Simulation summary

Crystal  Space group  Theory  Mean atomic volume [Å^3/atom]  expt.
hexagonal Hf<sub>2</sub>CBi  P6<sub>3</sub>/mmc, no. 194  r2SCAN  18  -
trigonal Sn<sub>2</sub>(BF<sub>4</sub>)Cl<sub>3</sub>  P31m, no. 157  r2SCAN+rVV10  19  -
monoclinic TaO(PO<sub>4</sub>)  P2<sub>1</sub>, no. 4  r2SCAN  13  TaO(PO4) (P21/c): volume 14.08 Å³/atom (diffraction)
cubic Nb<sub>6</sub>SnAs  Pm-3, no. 200  r2SCAN+rVV10  18  -
trigonal MoPoO<sub>4</sub>(SeO<sub>3</sub>)  P3m1, no. 156  r2SCAN+D4  15  -
monoclinic CaLa<sub>3</sub>Si<sub>2</sub>I<sub>4</sub>  Pm, no. 6  r2SCAN  34  -
rhombohedral LiRaCl<sub>3</sub>  R-3c, no. 167  PBEsol  23  -
SeO2  P21  r2SCAN+rVV10  15  SeO2 (P42/mbc): volume 14.75 Å³/atom (286 K, diffraction)